First-principles data

GeSn (Fm-3m) was studied in r2SCAN, where its density of states N(E) averaged over approximately E<sub>F</sub> ± 0.2 eV equals 0.512 states/eV per atom, its ⟨v<sub>F</sub>⟩ equals 13.38 10⁵ m/s, its G<sub>H</sub> equals 25.07 GPa, its VRH-averaged elastic modulus E equals 66.68 GPa, its elastic tensor component C<sub>11</sub> equals 144.3 GPa and its elastic tensor component C<sub>12</sub> equals 25.85 GPa.

Within r2SCAN, tungsten molybdenum oxide (WMoO<sub>6</sub>) (Amm2) ((001) in-plane biaxial strain of -1%) (remark: without LO-TO splitting) is found to have a maximum zone-center phonon frequency (no LO-TO splitting) of 1012 cm^-1.

Within PBE+U, barium chromium vanadium oxide (Ba<sub>2</sub>CrV<sub>2</sub>O<sub>9</sub>) (P2<sub>1</sub>) is found to have a magnetic moment per atom of 0.14 μ_B/atom.

Within optB88-vdW, WTaSe<sub>2</sub>Te<sub>2</sub> (P-6m2) (-3% axial strain in the [1-100] direction) is found to have an atomic volume of 24.5 Å3/atom.

Within r²SCAN+rVV10, Sn2AsBr (Amm2) is found to have an E<sub>f</sub> of -0.21 eV/atom.

tantalum niobium carbide (Ta<sub>3</sub>NbC<sub>4</sub>) (P-6m2) was studied in r2SCAN, where its computed band gap E<sub>g</sub> equals 0.00 eV.

zirconium hafnium oxide (ZrHfO<sub>4</sub>) (I-4m2) ((001) in-plane biaxial strain of -1.5%) was studied in optB88-vdW, where its computed band gap E<sub>g</sub> equals 4.36 eV.

magnesium zinc oxide (Mg<sub>2</sub>ZnO<sub>3</sub>) (P-3m1) (-1.2% axial strain in the [0001] direction) was studied in rigid-ion Morse (force field), where its E(ε) − E(0) equals 1.157 meV atom⁻¹ and its stress along the uniaxial loading direction (positive for tension) equals -3.274 GPa.

ZB InP was studied in GFN1-xTB (tight binding), where its G<sub>H</sub> equals 26.05 GPa, its VRH-averaged elastic modulus E equals 69.32 GPa and its E − E<sub>WZ</sub> equals -12.69 meV atom⁻¹. As measured, it has a shear modulus of 34 GPa and a Young's modulus of 92 GPa (zincblende, single crystal, 300 K, any direction within (111) plane, derived from measured elastic constants, ultrasound velocity).

Within PBEsol, tantalum niobium nitride (Ta<sub>2</sub>NbN<sub>3</sub>) (R32) ((10-10) in-plane biaxial strain of +0.8%) is found to have a computed band gap E<sub>g</sub> of 0.00 eV.

Within r2SCAN, Ag<sub>2</sub>Cu<sub>3</sub>NiSn<sub>2</sub> intermetallic (Pm) (+3% axial strain in the [001] direction) is found to have a density of states N(E) averaged over approximately E<sub>F</sub> ± 0.2 eV of 0.340 states/eV per atom.

Within PBEsol, GaIn<sub>3</sub>NAs<sub>3</sub> (Pmm2) (remark: without LO-TO splitting) is found to have a maximum zone-center phonon frequency (no LO-TO splitting) of 397 cm^-1.

Ti<sub>2</sub>P<sub>2</sub>As<sub>3</sub>I<sub>3</sub> (Cm) was studied in PBE+D3(BJ), where its E<sub>f</sub> equals -0.35 eV/atom.

sodium bismuth oxide (Na<sub>3</sub>BiO<sub>4</sub>) (Cmmm) ((001) in-plane biaxial strain of -0.8%) was studied in HSE06@PBE, where its computed E<sub>g</sub>^dir equals 2.463 eV. Experiment gives unstrained Na3BiO4 (monoclinic, P2/c) a band gap of 2.61 eV (powder).

manganese nickel silicide (MnNi<sub>2</sub>Si) (Fm-3m) was studied in PBEsol, where its E<sub>f</sub> equals -0.38 eV/atom.

Within r2SCAN, zincblende AlP (F-43m) is found to have a mass density of 2.341 g/cc, an average nearest-neighbor distance of 2.372 Å, a unit-cell parameter a of 5.479 Å and a minimum nearest-neighbour distance for Al of 2.372 Å. Measurements on it find a density of 2.42 g/cm³ and a = 5.467 Å.

CdMgSTe (R3m) ((11-20) in-plane biaxial strain of -1%) was studied in PBE0@PBE, where its computed band gap E<sub>g</sub> equals 2.13 eV.

Mg<sub>2</sub>PI (R3m) was studied in SevenNet-l3i5+D3(BJ) (machine-learned potential) (remark: without LO-TO splitting), where its maximum zone-center phonon frequency (no LO-TO splitting) equals 438 cm^-1.

Within MACE-MPA-0 (machine-learned potential), aluminum indium oxide (AlIn<sub>3</sub>O<sub>6</sub>) (R-3) is found to have an E<sub>f</sub> of -2.02 eV/atom.

hafnium titanium vanadium silicide (HfTiV<sub>2</sub>Si<sub>4</sub>) (Pm) (under +3% shear between [100] and [010]) was studied in PBEsol, where its density of states N(E) averaged over approximately E<sub>F</sub> ± 0.2 eV equals 0.639 states/eV per atom, its E(ε) − E(0) equals 4.367 meV atom⁻¹ and its shearing stress equals 3.271 GPa.

Ti<sub>3</sub>MoAl<sub>8</sub> intermetallic (Imm2) ((001) in-plane biaxial strain of +1.5%) was studied in r2SCAN, where its atomic volume equals 15.8 Å3/atom.

magnesium titanium oxide (MgTiO<sub>3</sub>) (R-3) (lattice fixed to that of MgSiO<sub>3</sub>) was studied in PBEsol, where its average nearest-neighbor distance equals 1.827 Å and its average distance from the Ti site to its 6 nearest neighbors equals 1.911 Å.

Within MACE-MPA-0 (machine-learned potential), CrTaNb2N4 (R-3m) (remark: without LO-TO splitting) is found to have a maximum zone-center phonon frequency (no LO-TO splitting) of 501 cm^-1.

molybdenum vanadium oxide (MoV<sub>3</sub>O<sub>8</sub>) (C2/m) (+1.5% biaxial (001) strain at constant perpendicular cell length) was studied in HSE06, where its largest on-site spin moment equals 1.426 Bohr magnetons.

Within rev-vdW-DF2, AlB<sub>7</sub>P<sub>8</sub> (Pmm2) (external pressure of 4 GPa) is found to have an atomic volume of 15.2 Å3/atom.

Within PBE, magnesium zinc oxide (MgZn<sub>5</sub>O<sub>6</sub>) (P3m1) ((0001) in-plane biaxial strain of -1%) is found to have a lattice strain Δd/d<sub>0</sub> of the (0001) planes of 0.940 %.

Within LDA, barium lead hafnium oxide (BaPbHf<sub>2</sub>O<sub>6</sub>) (P4/mmm) (remark: doubtful: it includes the strain energy of another functional's geometry) is found to have an E<sub>f</sub> of -3.25 eV/atom.

Within PBEsol, α-Hf is found to have a mass density of 13.77 g/cc, an average nearest-neighbor distance of 3.089 Å, a unit-cell parameter a of 3.157 Å, a lattice constant c of 4.989 Å and an average distance from the Hf site to its 12 nearest neighbors of 3.123 Å. As measured, Hf (P63/mmc) has a density of 13.31 g/cm³ (hexagonal, 298 K) and a = 3.195, c = 5.051 Å.

orthorhombic IrSi was studied in PBEsol, where its density of states N(E) averaged over approximately E<sub>F</sub> ± 0.2 eV equals 0.412 states/eV per atom.

Within r2SCAN, WC-type NbN (P-6m2) (at 3 GPa) is found to have a volumetric change of -0.895 %.

LiNbO3-type FeInO<sub>3</sub> ((11-20) in-plane biaxial strain of +1%) was studied in SevenNet-l3i5 (machine-learned potential) (remark: not the ground state), where its E(ε) − E(0) equals 1.663 meV atom⁻¹ and its mean in-plane normal stress in the tension-positive convention equals 2.239 GPa.

Within PBE0@PBE, orthorhombic PbSrHf2O6 (#38) (at the lattice parameters of BaSrHf2O6) is found to have a computed band gap E<sub>g</sub> of 5.84 eV.